First-principles data

TlLi₅B₄ [Pmm2] was studied in isotropic Eliashberg theory in r2SCAN, where its superconducting temperature by isotropic Eliashberg theory in r2SCAN equals 2.7 K.
Ga₈In₂Tl₂Cu₃ [I4/mmm] was studied in isotropic Eliashberg theory in r2SCAN, where its superconducting temperature by isotropic Eliashberg theory in r2SCAN equals 3.2 K.
rock-salt SnP [Fm-3m] was studied in isotropic Eliashberg theory in r2SCAN, where its superconducting temperature by isotropic Eliashberg theory in r2SCAN equals 2.5 K. When SnP (Fm-3m) is measured, the superconducting temperature is 2.8 K.
Within isotropic Eliashberg theory in r2SCAN, ZnRuSc₂ [Fm-3m] is found to have a superconducting temperature by isotropic Eliashberg theory in r2SCAN of 0.0 K.
Within isotropic Eliashberg theory in r2SCAN, spinel copper cobalt sulfide is found to have a superconducting temperature by isotropic Eliashberg theory in r2SCAN of 2.1 K. In the lab, CuCo2S4 (Fd-3m) shows a superconducting temperature of 4.2 K (by resistivity, susceptibility and heat capacity, on a polycrystal).
Within isotropic Eliashberg theory in r2SCAN, ZnRe [P-6m2] is found to have a superconducting temperature by isotropic Eliashberg theory in r2SCAN of 5.7 K.
Within isotropic Eliashberg theory in r2SCAN, D019 trititanium aluminide is found to have a superconducting temperature by isotropic Eliashberg theory in r2SCAN of 0.0 K.